{"formula": "PtHfO₄", "sg": "#65", "case": "started as Cmmm", "xc": "rev-vdW-DF2", "remark": "without LO-TO splitting", "top optical phonon [cm-1]": 780}
{"formula": "fluorite-type NiSi₂", "xc": "LDA", "remark": "without LO-TO splitting", "top optical phonon [cm-1]": 335}
{"formula": "tetragonal BaTiO3", "sg": "P4mm", "case": "+2.4% uniaxial strain along [110], other dimensions held", "xc": "GGA-PBEsol", "remark": "without LO-TO splitting", "top optical phonon [cm-1]": 511, "observed": "unstrained BaTiO3 (P4mm): highest zone-centre phonon = 519 cm⁻¹ (polycrystal, Raman)"}
{"formula": "LiNa₃O₄", "sg": "#38", "xc": "SevenNet-0 (machine-learned potential)", "remark": "without LO-TO splitting", "top optical phonon [cm-1]": 878}
{"formula": "ZnNi₂Ti₃", "sg": "#123", "xc": "PET-OMat-S (machine-learned potential)", "remark": "without LO-TO splitting", "top optical phonon [cm-1]": 275}
{"formula": "BiNa₂Rb", "sg": "#63", "xc": "MACE-MPA-0 (machine-learned potential)", "remark": "without LO-TO splitting", "top optical phonon [cm-1]": 159}
{"formula": "GaPdSc", "sg": "#189", "xc": "PET-OMat-S (machine-learned potential)", "remark": "without LO-TO splitting", "top optical phonon [cm-1]": 232}
{"formula": "Sn₃Ge₅", "sg": "#215", "xc": "GGA-PBEsol", "remark": "without LO-TO splitting", "top optical phonon [cm-1]": 246}
{"formula": "NiLiBaF₆", "sg": "#5", "xc": "MACE-MPA-0 (machine-learned potential)", "remark": "doubtful; without LO-TO splitting", "top optical phonon [cm-1]": 450}
{"formula": "beta-InSe", "case": "-2% biaxial strain in the (0001) plane", "xc": "rev-vdW-DF2", "remark": "without LO-TO splitting", "top optical phonon [cm-1]": 226, "observed": "unstrained InSe (P63/mmc): highest zone-centre phonon = 226.7 cm⁻¹ (single crystal, Raman)"}
{"formula": "AlNi₂Pt₃", "sg": "#65", "xc": "GGA-PBEsol", "remark": "without LO-TO splitting", "top optical phonon [cm-1]": 337}
{"formula": "C7H8O2Te", "sg": "P-1", "case": "at 2 GPa", "xc": "rVV10", "remark": "without LO-TO splitting", "top optical phonon [cm-1]": 3157}